Calculated properties

Mn2IrFe (Fm-3m) | MS2 | average DOS within approximately ±0.2 eV of the Fermi level 0.597 states/eV per atom | mean magnitude of the group velocity on the Fermi surface 3.889 10⁵ m/s | DOS spin polarization near EF 83.66 % | maximum local spin moment 3.243 μ_B
diamond (C), -0.5% biaxial strain in the (111) plane | DFT (PBEsol) | unit-cell parameter a 3.546 angstrom | mass density 3.580 g/cm3 | nearest-neighbor distance averaged over all atoms 1.534 angstrom | shortest bond length from C to its first coordination sphere 1.534 angstrom | longest C bond length in the first coordination shell 1.540 angstrom | strain perpendicular to the (111) plane 0.058 % [measured: unstrained C (diamond, Fd-3m): a = 3.57 Å (natural diamond), density = 3.51 g/cm³ (298 K, type I)]
Y4Sb2O (I4/mmm) | MACE-MPA-0 (machine-learned potential) | E_form -1.49 eV per atom
CrMg2O4 (I4/mmm) | DFT (PBE) | E_form -2.02 eV per atom
ZnCd2Te3 (P3m1) | Stillinger-Weber (force field) | bulk modulus B 47 GPa
GaScY2N4 (R-3m) | DFT (PBE) | E_form -1.32 eV per atom
ordered Si2.75Ge0.25N4 (P1), +2% uniaxial strain along [001] | r2SCAN meta-GGA | E_strained − E_unstrained 4.503 meV atom⁻¹ | uniaxial tensile stress (negative in compression) 7.101 GPa
CrMoS4 (P-6m2), -1.2% biaxial strain in the (0001) plane | r2SCAN+rVV10 | lowest zone-centre optic mode frequency (negative when imaginary) 33.23 cm^-1
Fe2S3 (R-3c), +3% uniaxial strain along [0001], other dimensions held | DFT (PBE) | E_strained − E_unstrained 7.994 meV atom⁻¹ | uniaxial tensile stress (negative in compression) 5.584 GPa
Al5NP4 (Imm2) | GFN1-xTB (tight binding) | lowest zone-centre optic mode frequency (negative when imaginary) 93.49 cm^-1
Pt2DySi2 (P4/nmm), on the lattice of LaPt2Si2 | DFT (PBEsol) | average DOS within approximately ±0.2 eV of the Fermi level 1.617 states/eV per atom | DOS spin polarization near EF -74.74 % | maximum local spin moment 4.674 μ_B
ordered Sn0.25Ge0.75 (P-3m1), +4.5% biaxial strain in the (0001) plane, other dimensions held | DFT (PBE) | calculated band gap 0.00 eV
GeBiSbSe4 (I-4m2) | DFT (PBE) | mass density 6.227 g/cm3 | nearest-neighbor distance averaged over all atoms 2.864 angstrom | unit-cell parameter a 5.806 angstrom | c-axis length 11.38 angstrom | d_avg (Se site to first-shell neighbours) 2.894 angstrom
ordered Sn0.125Ge0.125Si0.75 (R3m), +1.2% biaxial strain in the (0001) plane | DFT (PBEsol) | calculated band gap 0.15 eV
ZnIr2B2 (I4/mmm) | DFT (PBE) | volume per atom 11.4 Å³ per atom [measured: volume = 11.08 Å³/atom (diffraction)]
InTlSeTe (Ima2), +2% biaxial strain in the (010) plane, other dimensions held | HSE06@PBE | calculated Eg^dir 0.909 eV
Sc2SeTe2, 2D form | r2SCAN meta-GGA | CBM depth below vacuum 4.65 eV
rhombohedral TiBaO3, -0.5% uniaxial strain along [0001] | DFT (PBE) | unit-cell parameter a 5.751 angstrom | c-axis length 7.061 angstrom | mass density 5.744 g/cm3 | nearest-neighbor distance averaged over all atoms 2.059 angstrom | shortest bond length from Ba to its first coordination sphere 2.796 angstrom | longest Ba bond length in the first coordination shell 2.968 angstrom [measured: unstrained TiBaO3 (R3m): a = 5.655, c = 6.955 Å (diffraction); unstrained TiBaO3 (perovskite, P4mm): density = 6 g/cm³ (approximate)]
Mo2FeGe2 (Pnnm) | DFT (PBE) | maximum local spin moment 0.000 μ_B
CsLaNF (R3m), +3% uniaxial strain along [11-20] | DFT (PBE) | E_strained − E_unstrained 4.442 meV atom⁻¹ | uniaxial tensile stress (negative in compression) 2.088 GPa
ordered W0.5Mo0.5Ni (Pmm2), +1.6% biaxial strain in the (100) plane, other dimensions held | DFT-LDA (remark: doubtful) | mean magnitude of the group velocity on the Fermi surface 3.231 10⁵ m/s
AlWN2 (P3m1) | PET-MAD-S 1.6 (machine-learned potential) | volume per atom 9.5 Å³ per atom
Co2NI (P3m1) | DFT (PBEsol) | E_form 0.33 eV per atom
TiSiC2 (R3m), on the lattice of ZrSiC2 | DFT (PBEsol) | nearest-neighbor distance averaged over all atoms 2.015 angstrom | average nearest-neighbor distance at the 4-coordinate Ti site 2.096 angstrom
GeCO4 (F-43m) | PBE0 | calculated Eg^dir 5.732 eV
α-SnSe (Pnma), +0.75% shear strain between [001] and [100] | HSE06 hybrid DFT | calculated band gap 0.97 eV [measured: unstrained SnSe (orthorhombic, Pnma): band gap = 0.9 eV]
Sn3Ge4Se4Te3 (R3m), +0.8% biaxial strain in the (0001) plane | DFT (PBEsol) | volume per atom 25.8 Å³ per atom
SnC2O6 (C222) | mBJ | effective mass of electrons 0.70 mₑ
ordered Sn0.5Si0.5O2 (P2) | DFT (PBEsol) | orientationally averaged effective hole mass (harmonic average) 5.402 mₑ
Zn2Ga2Sr (Imm2) | DFT (PBE) | E_form -0.35 eV per atom
ordered Sn0.25Si0.75 (P-4m2), +1.5% biaxial strain in the (001) plane | DFT-LDA | E_strained − E_unstrained 4.061 meV atom⁻¹ | avg. in-plane stress (+ = tension) 1.923 GPa
wurtzite GaAs | DFT (PBEsol) | bulk modulus B 70 GPa [measured: GaAs (F-43m): bulk modulus = 74.7 GPa]